DFT results

r²SCAN predicts that SrCa4S5 (space group C2/m) (remark: without LO-TO splitting) has a highest phonon wavenumber at q = 0 (without LO–TO splitting) of 282 cm^-1.
HSE06 predicts that Pt5Sn (space group P-1) has an average volume per atom of 15.9 A^3/atom.
TM predicts that ScRu2P2 (space group I4/mmm) has a calculated VBM–CBM gap of 0.00 eV.
MEAM (force field) gives L10 VPt an average volume per atom of 14.0 A^3/atom. Experimentally, VPt (P4/mmm) has a volume of 14.08 Å³/atom (diffraction).
SevenNet-l3i5 (machine-learned potential) predicts that Ir3Li (space group P4/mmm) has an average volume per atom of 14.1 A^3/atom. Experiment gives Ir3Li (Imm2) a volume of 13.57 Å³/atom (diffraction).
PBEsol+D3(BJ) predicts that Cu2O (space group Pn-3m) has a calculated lowest direct band-gap energy E_dir of 0.524 eV. In the lab, it shows a band gap of 2.1 eV (cuprite).
r²SCAN gives SrSnF6 (space group R-3) a C33 of 18.91 GPa, a C44 of 9.58 GPa, a Voigt-Reuss-Hill Poisson ratio ν_VRH of -0.175, a longitudinal acoustic velocity (polycrystalline average) of 1.953 km/s, a shear sound speed (polycrystalline) of 1.480 km/s and an elastic Debye temperature θD of 173.0 K.
DD-RSH-CAM gives B2CO (space group I-42d) a calculated VBM–CBM gap of 5.04 eV.
MACE-MPA-0 (machine-learned potential) predicts that ZrCu2Ge (space group P63/mmc) (remark: without LO-TO splitting) has a highest phonon wavenumber at q = 0 (without LO–TO splitting) of 213 cm^-1.
HSE06 predicts that Ba4S3Se (space group Pm-3m) (in the unit cell of Sr4S3Se) has a calculated lowest direct band-gap energy E_dir of 2.551 eV.
GGA-PBEsol predicts that SnGe2SiO8 (space group Immm) has an electron effective mass of 0.26 m_e.
SevenNet-0+D3(BJ) (machine-learned potential) gives SrO3 (space group Aea2) a G_Hill of 15.93 GPa, a polycrystalline Young's modulus (Hill) of 44.01 GPa, a Voigt-Reuss-Hill Poisson ratio ν_VRH of 0.382, a longitudinal acoustic velocity (polycrystalline average) of 4.621 km/s, a shear sound speed (polycrystalline) of 2.022 km/s and an elastic Debye temperature θD of 279.1 K.